CaLa4N4 (I4/m, #87) by r2SCAN → shear elastic modulus 49 GPa, Young's modulus E 123 GPa
Sr5Cr5O14 (R-3m) by r2SCAN+U (remark: the crystal is unstable) → −ΔE_rxn with H2O(s) 2.64 eV per molecule
ordered Ga0.5Al0.5Cl2 (P2_1/c, #14) by HSE06 → cell volume per atom 31 A^3/atom
CuAlSiO4 (R3c, #161) by r2SCAN → static dielectric constant κ 4
V25O32 (P1, #1) by r2SCAN+U, quasi-harmonic to first order → directionally averaged coefficient of linear thermal expansion αL at 300 K from r2SCAN+U 6.4 ×10⁻⁶ K⁻¹, mean linear thermal expansion coefficient from 300 to 1000 K calculated with r2SCAN+U 8.0 ×10⁻⁶ K⁻¹, Grüneisen γ (r²SCAN+U, 300 K) 1.089, product of volumetric thermal expansion coefficient and isothermal bulk modulus at 300 K (r2SCAN+U) 3.30 MPa/K
Li2ZrCl6 (P-31m) by r2SCAN+rVV10 → density 2.62 g/cc, ΔE vs. competing phases -22 meV atom⁻¹, cohesive energy Ec 4.07 eV/atom; vs expt.: Li2ZrCl6 (phase not stated): density 2.5 g/cm³ (298 K)
Sc4Ir2In5 (P2/m, #10) by r2SCAN → density 8.13 g/cc, ΔE vs. competing phases 9 meV atom⁻¹, cohesive energy Ec 4.52 eV/atom, D(EF) 0.54 per eV per atom
NaFeSnO4 (Pnma, #62) by r2SCAN+U → density 5.46 g/cc, ΔE vs. competing phases 32 meV atom⁻¹
Ca3ZnAl4O10 (Pca2_1, #29) by r2SCAN → percentage of the positive CTE contribution offset by negative-Grüneisen modes at 300 K (r2SCAN) 0.00 %, fully quasi-harmonic mean linear thermal expansivity at T = 300 K computed with r2SCAN 7.7 ×10⁻⁶ K⁻¹, r2SCAN mismatch in average coefficient of linear thermal expansion over 300–1000 K against a target of 5 × 10⁻⁶/K 4.07 ×10⁻⁶ K⁻¹
15R-ZnS (R3m) by derived from AMSET without the carriers' screening of phonons (r2SCAN's bands fitted to HSE06's, with spin-orbit coupling), and from the phonons' Boltzmann equation (r2SCAN+rVV10) → maximum p-type thermoelectric figure of merit at 600 K (κL scaled from 300 K) 0.041
Ca2NiPd2 (Immm, #71) by r2SCAN → hyperbolic bandwidth 0.00 eV, chroma C* 3, CIELAB lightness 77, color coordinate a* 3, b* (yellowness/blueness) -1, minimum principal-axis plasma energy ħω_p,min 2.85 eV
Ag2HgSnTeSe3 (Cm, #8) by HSE06 with spin-orbit coupling → Rashba character of the spin texture around the valence band maximum in HSE06 69 %
LaHo2S4 (Cmcm, #63) by r2SCAN → density 5.98 g/cc, ΔE vs. competing phases 10 meV atom⁻¹, D(EF) 0.23 per eV per atom
MgHg2Se2S (Cmc2_1, #36) by DD-r2SCANH with spin-orbit coupling → Eg^dir − Eg (DD-r2SCANH) 0.00 eV
CaFe2O4-type BaLa2O4 by r2SCAN+rVV10 → E_f -3.5 eV/atom
gallium vanadate (Cmcm, #63), temperature: 300, mass of: Ga, mass: 52.0 by Boltzmann equation in the hybrid HSE06, with Ga's mass set to 52 → κC/(κP + κC) at T = 300 K (phonon BTE, HSE06, mass substitution on one element) 3.48 %, relative contribution of four-phonon processes to the scattering of heat-carrying modes at 300 K, from the HSE06 Boltzmann transport equation with the atomic mass of one element modified 4.0 %, Λ50% of κL accumulation (300 K, BTE, HSE06, one element's mass changed) 41.0 nm, lattice thermal conductivity along the a axis at 300 K from the Boltzmann transport equation using HSE06, with the mass of one element altered 15.04 W/(m·K), lattice thermal conductivity along the b axis at 300 K from the Boltzmann transport equation in HSE06 with the atomic mass of one element changed 11.29 W/(m·K), lattice thermal conductivity along the c axis at 300 K (BTE, HSE06) with the atomic mass of one element altered 9.73 W/(m·K)
Ba2LaAgF8 (I4/mmm, #139) by HSE06 → calculated electronic band gap 5.6 eV
MnP-type rhodium germanide by isotropic Eliashberg theory in r2SCAN → isotropic Eliashberg Tc 2.1 K; vs expt.: superconducting temperature 0.96 K
Sc4Sb3S (Cmmm, #65), (201) face by PBEsol → surface energy σ 0.5 J/m²
HgP2 (P63/mmc), temperature: 600, bands: hse06, carriers: holes, doping: 21 by AMSET (r2SCAN's bands fitted to HSE06's, with spin-orbit coupling) → relative contribution of polar optical phonons to hole scattering in the pure crystal at 600 K 65 %, hole POP scattering rate at 600 K (undoped crystal) 4.6 per ps
BeAl2SiN4 (I-42m, #121) by PBEsol, with HSE06's band energies → relative contribution of acoustic phonons to the resistivity for conduction electrons, to the nearest 5 per cent 15 %, electron transport lifetime τtr 180 fs, μe (best axis, full e–ph matrix elements) 940 cm²/Vs, magnitude of the Seebeck coefficient at an electron concentration of 10¹⁸ cm⁻³ in that model 320 μV/K, n-type density-of-states effective mass from HSE06 bands 0.37 m0, basal-plane electron mobility (tetragonal, trigonal or hexagonal crystal) 940 cm²/Vs
Zr4N5 (C2/m, #12), (201) face by r2SCAN → work function φ 3.2 eV
NdMnO4 (I4_1/amd, #141), temperature: 300 by Boltzmann equation in PET-OMat, on a structure that the potential relaxed and DFT didn't (remark: without scattering by spins) → κph,b (300 K, MLIP + BTE) 5.55 W/(m·K), κL along c at 300 K (MLIP-BTE) 9.27 W/(m·K)
LaAsO3 (P2_1/m, #11) by HSE06 → cell volume per atom 14 A^3/atom
Zn2SnS4 (I-4, #82) by r2SCAN → density 4.00 g/cc, ΔE vs. competing phases 45 meV atom⁻¹
Ti4NiBi2 (I4/mcm, #140) by r2SCAN, from the optical spectrum → Drude plasma frequency 1.10 eV
Ba2HfO4 (I4/mmm, #139) by G0W0 from r2SCAN → G₀W₀ onset energy for fast impact ionization by hot electrons 9.21 eV, calculated G0W0 quasiparticle gap used in the ionisation rate calculation 5.33 eV, onset energy of fast impact ionization for holes (G0W0) 10.5 eV, G0W0 quasiparticle lifetime of electrons 15 eV above the conduction band minimum 1.17 fs
Ba3Ge6O9N4 (P3, #143) by r2SCAN → E_f -1.8 eV/atom
Y6Se2S (P2_1/c, #14) by r2SCAN → E_f -1.3 eV/atom
W3TeO12 (P1, #1) by r2SCAN → cell volume per atom 13 A^3/atom
Fe4CoAl5 (P4/mmm, #123), (105) face by r2SCAN → work function φ 4.7 eV
BaMg2Sb2O8 (R-3, #148) by DD-r2SCANH with spin-orbit coupling → calculated electronic band gap 5.5 eV